Calculated properties

V2AlC (space group R3m) was studied in TM (remark: doubtful: it includes the strain energy of another functional's geometry), where its formation energy equals -0.57 eV/atom. Measurements on V2AlC (P63/mmc) find a formation enthalpy of -188.3 kJ/mol (298 K, from measured equilibrium temperature).
Within WC, ordered NbMo$_{0.5}$W$_{0.5}$O$_5$ (space group P$\bar{4}$m2, tetragonal) is found to have a formation energy of -2.43 eV/atom.
Within PET-OMAD-S (machine-learned potential), Sc$_2$MoGa$_5$ (space group I4mm, tetragonal) is found to have a formation energy of -0.44 eV/atom.
Y$_3$Sc$_7$ (space group C2/m, monoclinic) was studied in SG4 (remark: doubtful: it includes the strain energy of another functional's geometry), where its formation energy equals 0.07 eV/atom.